Simulation summary

When tetragonal Bi$_{3}$O$_{4}$Br (P4/mmm, no. 123) is calculated with DFT-HSE06, the computed band gap is 2.04 eV.
When hexagonal MgZr$_{4}$InC$_{2}$ (P-6m2, no. 187) is calculated with DFT-PBEsol, the computed band gap is 0.00 eV.
In the lab, CdGa2O4 (Fd-3m) shows a band gap of 3.5 eV (powder, diffuse reflectance). We ran B3LYP on tetragonal CdGa$_{2}$O$_{4}$ (P-42m, no. 111) and found that its computed band gap is 3.27 eV.
We ran DFT (LDA) on orthorhombic RuAl$_{5}$ (Pmmm, no. 47) and found that its computed band gap is 0.00 eV.
We ran PBEsol+SOC on hexagonal Pt$_{2}$B (P6$_{3}$/mmc, no. 194) ((0001) plane strained biaxially by +0.75%) and found that its computed band gap is 0.00 eV.
We ran SG4 on orthorhombic AgAlSSe (I2$_{1}$2$_{1}$2$_{1}$, no. 24) and found that its computed band gap is 1.49 eV.
We ran DFT-HSE06 on tetragonal ScAgS$_{2}$ (P-42$_{1}$m, no. 113) and found that its computed band gap is 1.71 eV.
We ran r2SCAN+SOC on Au3In (Pmmn) (+1.5% biaxial strain in the (001) plane) and found that its computed band gap is 0.00 eV.
Experiment gives Ga0.5In0.5As (alloy, F-43m) a band gap of 0.72 eV (polycrystal, 300 K, direct, n = 5e16 to 2.5e18 cm-3, photoconductivity). We ran DFT-HSE06 on CuAu-I ordered InGaAs2 (P-4m2) (+3% uniaxial strain along [001]) and found that its computed band gap is 0.51 eV.
We ran evGW@r2SCAN on Sc2GaAl2N5 (R3m) (on the lattice of Sc2InAl2N5) and found that its computed band gap is 2.30 eV.
When monoclinic ordered AgAlTe$_{0.5}$Se$_{1.5}$ (C2, no. 5) is calculated with WC, the computed band gap is 1.03 eV.
When LiNbO3-type ZnGeO3 (R3c) (-1% uniaxial strain along [11-20]) is calculated with DFT-HSE06, the computed band gap is 3.70 eV.
We ran vdW-DF3-opt2 on Au2AgNiIn2 (C2) (+3% biaxial strain in the (010) plane) and found that its computed band gap is 0.00 eV.
When Cd0.25Zn0.75O (alloy, P63mc) is measured, the band gap is 2.46 eV (film, near-band-edge luminescence). We ran DFT-PBEsol on tetragonal ordered Cd$_{0.25}$Zn$_{0.75}$O (P-4m2, no. 115) (same cell size and shape as MgZn$_{3}$O$_{4}$) and found that its computed band gap is 0.25 eV.
In the lab, SrS (Fm-3m) shows a band gap of 4.1 eV (298 K). We ran DFT-HSE06 on rhombohedral SrS (R3m, no. 160) and found that its computed band gap is 3.57 eV.
When PbMn2O6 (P-31m) is calculated with HSE12s (remark: not the ground state), the computed band gap is 2.35 eV.
When CsSrCl3 (P4/mbm) is calculated with ωB97X, the computed band gap is 11.02 eV.
We ran DSH on CsRbIn2I4 (C2) and found that its computed band gap is 3.73 eV.
When orthorhombic AuC$_{2}$N$_{3}$ (Cmcm, no. 63) ((001) plane strained biaxially by -1.2%) is calculated with DD-RSH-CAM (remark: doubtful: the step to a band edge, which was taken from another method's bands, may not hold here), the computed band gap is 4.51 eV.
When orthorhombic LaZnAl (Imm2, no. 44) ((001) plane strained biaxially by +1%) is calculated with DFT-r2SCAN, the computed band gap is 0.00 eV.
When orthorhombic AlBN$_{2}$ (Pmc2$_{1}$, no. 26) (4 GPa) is calculated with LAK, the computed band gap is 5.18 eV.
When monoclinic Cu$_{2}$Ga$_{2}$SO$_{3}$ (Cm, no. 8) (same cell size and shape as Cu$_{2}$In$_{2}$SO$_{3}$) is calculated with evGW0@PBEsol, the computed band gap is 1.41 eV.
We ran DD-RSH-CAM on monoclinic Ag$_{2}$Na$_{3}$H$_{5}$ (C2/m, no. 12) (same cell size and shape as K$_{2}$Na$_{3}$H$_{5}$) and found that its computed band gap is 3.03 eV.
In the lab, unstrained Mg2SiO4 (forsterite, Pnma) shows a band gap of 8.8 eV (298 K, approximate value). When Mg2SiO4 (P-3m1) (+1.5% biaxial strain in the (0001) plane) is calculated with evGW0@r2SCAN, the computed band gap is 7.91 eV.